Computed values

According to MACE-MPA-0 (machine-learned potential), α-TeO2 (P41212) (+2.4% uniaxial strain along [100], other dimensions held) has an elastic strain energy of 1.324 meV/atom and an applied uniaxial stress (σ > 0 for tension) of 1.059 GPa.

According to Stillinger-Weber (force field), Hg₂S₂Te₃Zn₃ (Imm2, orthorhombic) (uniaxial strain ∥ [100]: +2%) has an elastic strain energy of 1.763 meV/atom and an applied uniaxial stress (σ > 0 for tension) of 1.026 GPa.

According to PET-OMat-S (machine-learned potential), YCrF6 (R-3) (-4.5% biaxial strain in the (0001) plane, other dimensions held) has a lowest zone-centre optic mode frequency (negative when imaginary) of 73.58 cm^-1.

At the PET-OMAD-S (machine-learned potential) level, HfO₄Sn (I-4m2, tetragonal) (+1.6% biaxial strain in (110), no Poisson relaxation) shows an elastic strain energy of 7.666 meV/atom and a mean in-plane normal stress in the tension-positive convention of 5.383 GPa.

According to MACE-MPA-0 (machine-learned potential), yttrium pentaphosphide (P2₁/m, monoclinic) (uniaxial strain ∥ [010]: -1.6%) has a lowest zone-centre optic mode frequency (negative when imaginary) of 88.67 cm^-1.

According to rev-vdW-DF2, YWN3 (R3c) (-2% uniaxial strain along [11-20]) has an elastic strain energy of 3.288 meV/atom and an applied uniaxial stress (σ > 0 for tension) of -4.426 GPa.

According to SG4, cubic perovskite Cl₃CsYb (Pm-3m, cubic) (uniaxial strain ∥ [110]: +2.4%) has a lowest zone-centre optic mode frequency (negative when imaginary) of 36.31 cm^-1, a relative permittivity ε_r (electronic contribution, averaged over directions) of 2.850 and a directionally averaged long-wavelength refractive index of 1.688.

At the r2SCAN meta-GGA level, V2CP MAX phase (P63/mmc) shows a bulk resistivity at room temperature of 19.3 uOhm cm.

At the DFT (PBEsol) level, chalcopyrite copper gallium disulfide ((001) in-plane biaxial strain of +0.75%) shows a cell volume per atom of 18.4 A^3/atom. Experimentally, unstrained CuGaS2 (I-42d) has a volume of 18.72 Å³/atom (diffraction).

According to DFT (PBEsol), ordered CdS₀.₆₂₅Te₀.₃₇₅ (P3m1, trigonal) has an elastic tensor component C44 of 12.71 GPa, a Voigt-Reuss-Hill Poisson ratio ν_VRH of 0.366, a longitudinal sound speed in the polycrystalline material of 3.640 km s⁻¹, a polycrystalline transverse sound velocity of 1.672 km s⁻¹ and an elastic Debye temperature θ_D of 184.8 K.

According to HSE12s, CaMg (Pm-3m, cubic) has a computed bandgap energy of 0.00 eV.

At the DFT-LDA level, Ni₅Pt (P-6m2, hexagonal) shows a magnetization M of 0.55 μB/atom.

According to r²SCAN+rVV10, B₂Co₂Hf (I4/mmm, tetragonal) has an enthalpy of formation of -0.66 eV/atom.

According to Stillinger-Weber (force field), CdHg₃SeTe₃ (R3m, rhombohedral) has a Voigt–Reuss–Hill shear modulus of 16.81 GPa, an aggregate Young's modulus Y (VRH) of 44.79 GPa, an elastic tensor component C11 of 69.06 GPa, an elastic tensor component C12 of 33.94 GPa, an elastic tensor component C13 of 30.96 GPa and an elastic tensor component C33 of 71.27 GPa.

At the DFT (PBEsol) level, AuBrO₂Sr₂ (R-3m, rhombohedral) shows a lowest zone-centre optic mode frequency (negative when imaginary) of 52.83 cm^-1, a lattice thermal conductivity (κ_xx + κ_yy + κ_zz)/3 at 300 K of 3.323 W/mK, an in-plane (⊥ c) lattice thermal conductivity at 300 K of 3.662 W/mK, a c-axis lattice thermal conductivity at 300 K of 2.645 W/mK and a directionally averaged lattice thermal conductivity at 300 K without isotope scattering of 3.341 W/mK.

According to DFT (PBEsol), BrF₂Na (P6₃/mmc, hexagonal) (external pressure of 12 GPa) has a lowest zone-centre optic mode frequency (negative when imaginary) of -90.80 cm^-1.

According to TASK, Zr2TiCu (P4/mmm) (+3% biaxial strain in the (100) plane) has a computed bandgap energy of 0.00 eV.

According to PET-OMat-S+D3(BJ) (machine-learned potential), LaNaTe₂ (R-3m, rhombohedral) has a Voigt–Reuss–Hill shear modulus of 17.55 GPa, an aggregate Young's modulus Y (VRH) of 44.50 GPa, an elastic tensor component C11 of 63.11 GPa, an elastic tensor component C12 of 18.92 GPa, an elastic tensor component C13 of 22.48 GPa and an elastic tensor component C33 of 39.64 GPa.

At the HSE06 hybrid DFT level, LaBr2Cl (Cmcm) shows a bulk elastic modulus of 10 GPa.

At the MACE-MPA-0 (machine-learned potential) level, BaIr₂Ni (R3m, rhombohedral) shows a lowest zone-centre optic mode frequency (negative when imaginary) of 36.93 cm^-1.

According to PET-OMat-S (machine-learned potential), As₂Cu₂SrZn (P-3m1, trigonal) has an enthalpy of formation of -0.39 eV/atom.

According to OFR2, Bi₂Na₂O₂SSe (P4mm, tetragonal) (uniaxial strain ∥ [001]: +1.5%) has a cell volume per atom of 18.9 A^3/atom.

At the HSE06 hybrid DFT level, CuPb2As3 (Cc) shows an electronic DOS in a window of about ±0.4 eV centered on the Fermi energy of 0.115 states/eV per atom.

According to HSE06 hybrid DFT, Ba₃H₄N₄Sr (Imm2, orthorhombic) (remark: doubtful: it includes the strain energy of another functional's geometry) has a formation energy referenced to the Cmcm phases of SrHN and BaHN of 10.68 meV/atom.

At the r2SCAN meta-GGA level, GeLu₄O₁₄Si₃ (Pm, monoclinic) shows a lowest zone-centre optic mode frequency (negative when imaginary) of 82.48 cm^-1, a relative permittivity ε_r (electronic contribution, averaged over directions) of 3.236 and a directionally averaged long-wavelength refractive index of 1.799.

At the r2SCAN meta-GGA level, BrO₂PPb (I4mm, tetragonal) shows an enthalpy of formation of -0.98 eV/atom.

According to vdW-DF, NiTa (P4/nmm, tetragonal) ((001) in-plane biaxial strain of +1.5%) (remark: without LO-TO splitting) has a maximum zone-center phonon frequency (no LO-TO splitting) of 219 cm^-1.

According to PBEsol+SOC, CMn₃Pt (P-4m2, tetragonal) (with the lattice vectors of Mn₃PtN) has a magnetization M of 0.00 μB/atom.

At the PET-OMat-S (machine-learned potential) level, CoNiHg2 (P4/mmm) (remark: not the ground state) shows a Voigt–Reuss–Hill shear modulus of 24.51 GPa, an aggregate Young's modulus Y (VRH) of 68.72 GPa, an elastic tensor component C11 of 123.8 GPa, an elastic tensor component C12 of 116.4 GPa, an elastic tensor component C13 of 113.3 GPa and an elastic tensor component C33 of 117.9 GPa.

According to HSE06 hybrid DFT, Zn3S2Te (I-4m2) has an enthalpy of formation of -0.78 eV/atom.

At the AM05 level, CNNb₄ (Cmmm, orthorhombic) (with the lattice vectors of Hf₄CN) shows a computed bandgap energy of 0.00 eV.

At the DFT (PBEsol) level, K4Ca2Cd2BiSb3 (Fmm2) shows a Voigt–Reuss–Hill shear modulus of 12.73 GPa, an aggregate Young's modulus Y (VRH) of 32.08 GPa, a highest Γ-point phonon frequency of the simulation cell of 206.6 cm^-1, a formation energy referenced to the P-4m2 phases of K₂CaCdSb₂ and K₂CaCdBi₂ of 0.898 meV/atom, a Voigt-Reuss-Hill Poisson ratio ν_VRH of 0.260 and a longitudinal sound speed in the polycrystalline material of 3.051 km s⁻¹.